DFT results

[DFT-HSE06] V₃TiC₄ (Pmm2): volume = 11.5 Å³ per atom
[DFT (LDA)] Mg₄PbSeTe₄ (I4/mmm): volume = 26.1 Å³ per atom
[PET-OMAD-S (machine-learned potential)] CuSrSeF (P4/nmm): volume = 17.5 Å³ per atom [lab value: volume = 18.25 Å³/atom (diffraction)]
[DFT-PBEsol] Cd₂Zn₂SeS₃ (P1): volume = 21.8 Å³ per atom